Simulation summary

Crystal, Space group, Case, Functional, Volume [Å³ per atom], experiment
rhombohedral Ti6NbN7, R-3m, at p = 6 GPa, r2SCAN meta-GGA, 9.5, -
trigonal Ga2NP, P3m1, -, AM05, 15.6, -
trigonal Ga3AlN2As2, P3m1, at p = 10 GPa, DFT (PBE), 15.7, -
monoclinic GeSiN2O, Cm, -, PET-OMAD-S (machine-learned potential), 12.8, -
hexagonal K5AgS3, P-62m, +0.5% isotropic strain within the (0001) plane, DFT (PBE), 33.9, -
monoclinic Sc2Ti2O7, C2/m, "ε_[100] = +0.75%, uniaxial", DFT (PBEsol), 13.0, -
trigonal Al4Te2SeS, P3m1, at p = 4 GPa, MACE-MPA-0+D3(BJ) (machine-learned potential), 23.9, -
Hf2As2S, P-3m1, -, DFT (PBEsol), 21.1, -
orthorhombic MoAg, Cmmm, -1.6% isotropic strain within the (100) plane, DFT (PBEsol), 15.7, -
monoclinic Li6PdV2F18, C2, -, PBE+U, 11.4, -
orthorhombic Hf3SnO8, Pmm2, -, MACE-MPA-0+D3(BJ) (machine-learned potential), 11.2, -
cubic thorium monosilicide, Pm-3m, -, r2SCAN meta-GGA, 24.1, ThSi (Pnma): volume 24.08 Å³/atom (diffraction)